First-principles data

hybrid DFT (HSE06) run on Sc4FeRu3 (space group Im-3m) (remark: doubtful) finished: volume = 16.8 Å³/atom
TM run on barium strontium oxide Ba2SrO3 (space group Cmcm, orthorhombic), at 6 GPa finished: volume = 17.9 Å³/atom
PET-OMat-S (machine-learned potential) run on ordered Cd0.5Hg0.5Te (space group Pmc21, orthorhombic) finished: volume = 36.7 Å³/atom
DFT (PBEsol) run on TaNb2Ga intermetallic (space group P4/mmm, tetragonal) finished: volume = 16.8 Å³/atom
SevenNet-0 (machine-learned potential) run on Sc2PBi (space group P63/mmc, hexagonal), at 1.5 GPa finished: volume = 22.3 Å³/atom
DFT (r2SCAN) run on ordered ZrPtSTe2.5Se0.5 (space group Cm, monoclinic) finished: volume = 26.5 Å³/atom
HISS run on cesium chloride CsCl2 (space group C2/m, monoclinic) finished: volume = 42.9 Å³/atom
DFT (PBEsol) run on Pt4Ag intermetallic (space group R-3m, rhombohedral) finished: volume = 15.3 Å³/atom
DFT (PBEsol) run on barium iridium germanide BaIrGe2 (space group R-3m, rhombohedral) finished: volume = 22.4 Å³/atom
DFT (PBEsol) run on CaScCu2Ge2 (space group P-3m1) finished: volume = 17.7 Å³/atom
DFT (r2SCAN) run on copper gallium tungsten oxide CuGaW2O6 (space group R3, rhombohedral), -0.8% (0001) biaxial strain finished: volume = 10.3 Å³/atom
hybrid DFT (HSE06) run on ordered CdSiP0.5As1.5 (space group C2, monoclinic) finished: volume = 23.3 Å³/atom
hybrid DFT (HSE06) run on Nb2SiP (space group P4mm, tetragonal) finished: volume = 15.4 Å³/atom
DFT (PBEsol) run on MoIr3 intermetallic (space group P63/mmc, hexagonal) finished: volume = 14.2 Å³/atom; vs lab value: volume 14.29 Å³/atom (diffraction)
DFT (r2SCAN) run on cesium rhenium oxide Cs3ReO4 (space group I-42m, tetragonal) finished: volume = 24.0 Å³/atom
GFN1-xTB (tight binding) run on gallium aluminum phosphide GaAl2P3 (space group P3m1, trigonal), at 8 GPa finished: volume = 19.8 Å³/atom
DFT (PBEsol) run on LuOBr (space group P4/nmm) finished: volume = 19.7 Å³/atom; vs lab value: volume 19.73 Å³/atom (293 K, diffraction)
DFT (PBEsol) run on magnesium gold selenide MgAu2Se4 (space group I41/a, tetragonal) finished: volume = 21.7 Å³/atom
DFT (PBEsol) run on SrCo2GeP (space group I4mm, tetragonal) finished: volume = 16.5 Å³/atom
HSE06+D3(BJ) run on PS2 (space group C2, monoclinic) finished: volume = 21.6 Å³/atom
hybrid DFT (HSE06) run on Pb2FeO2F2 (space group I4/mmm, tetragonal) finished: volume = 15.7 Å³/atom
DFT (r2SCAN) run on TiAl5 (space group Cm) finished: volume = 16.0 Å³/atom
rSCAN run on Nb2TiMo intermetallic (space group Fm-3m, cubic) finished: volume = 16.9 Å³/atom
DFT (r2SCAN) run on CaMg2Bi2 (space group P-3m1), +0.75% biaxial strain in the (0001) plane finished: volume = 30.4 Å³/atom; vs lab value: unstrained CaMg2Bi2 (P-3m1): volume 29.57 Å³/atom (173 K, diffraction)